{"formula": "ReMo3S8", "sg": "#6", "case": "2D sheet, 1 layer", "xc": "PBE+D3(BJ)", "E_vac − E_F [eV]": 4.25}
{"formula": "cubic zirconium nitride", "case": "(001) face, 9.2 Å film", "experiment": "ZrN (Fm-3m): work function 3.9 eV", "xc": "optB88-vdW", "E_vac − E_F [eV]": 2.50}
{"formula": "tantalum diselenide", "sg": "#194", "case": "2D sheet, 2 layers", "experiment": "TaSe2 (P63/mmc): work function 5.5 eV (film, 4 layers, in-situ ultraviolet photoemission)", "xc": "DFT-LDA", "E_vac − E_F [eV]": 5.50}
{"formula": "Al6Ni2TaTi3", "sg": "#10", "case": "(100) face, 6.7 Å film", "xc": "DFT (PBEsol)", "E_vac − E_F [eV]": 4.78}
{"formula": "Sn4CuAu3", "sg": "#12", "case": "(100) face, 5.4 Å film", "xc": "PBE+D3", "E_vac − E_F [eV]": 4.55}
{"formula": "cobalt disilicide", "case": "(110) slab, about 8 Å thick, with Ti for the outermost Si", "xc": "DFT (PBEsol)", "E_vac − E_F [eV]": 4.50}
{"formula": "SnMg3", "case": "(0001) slab, about 10 Å thick, with Cd for the outermost Mg", "xc": "DFT-LDA", "E_vac − E_F [eV]": 4.23}
{"formula": "NiCoSi4", "sg": "R-3m", "case": "(11-20) surface, 5.7 Å film", "xc": "DFT (PBE)", "E_vac − E_F [eV]": 4.87}
{"formula": "MnCo3", "sg": "Pm-3m", "case": "(111) surface, 7.9 Å film", "xc": "vdW-DF-C09", "remark": "doubtful", "E_vac − E_F [eV]": 5.09}
{"formula": "NbP", "sg": "I41md", "case": "(110) surface, 3.5 Å film", "xc": "DFT (PBEsol)", "E_vac − E_F [eV]": 4.36}
{"formula": "Ni3Fe2", "case": "(001) slab, about 13 Å thick ({110} on the underlying cubic axes), with Pt for the outermost Ni", "xc": "DFT (PBE)", "E_vac − E_F [eV]": 4.93}
{"formula": "PdSn", "sg": "Pnma", "case": "(100) surface, 12.3 Å film", "xc": "r2SCAN meta-GGA", "E_vac − E_F [eV]": 4.45}
{"formula": "HfCo2Si2", "sg": "#139", "case": "(100) face, 5.5 Å film", "xc": "DFT (PBEsol)", "E_vac − E_F [eV]": 4.64}
{"formula": "Pt3HfS3Te5", "case": "2D sheet", "xc": "DFT (PBE)", "remark": "doubtful", "E_vac − E_F [eV]": 4.24}
{"formula": "MnP-type nickel germanide", "case": "(100) face, 13.5 Å film", "xc": "DFT (PBE)", "E_vac − E_F [eV]": 4.58}
{"formula": "ZrHfSe2Te2", "sg": "#10", "case": "2D sheet, 1 layer", "xc": "rev-vdW-DF2", "E_vac − E_F [eV]": 4.86}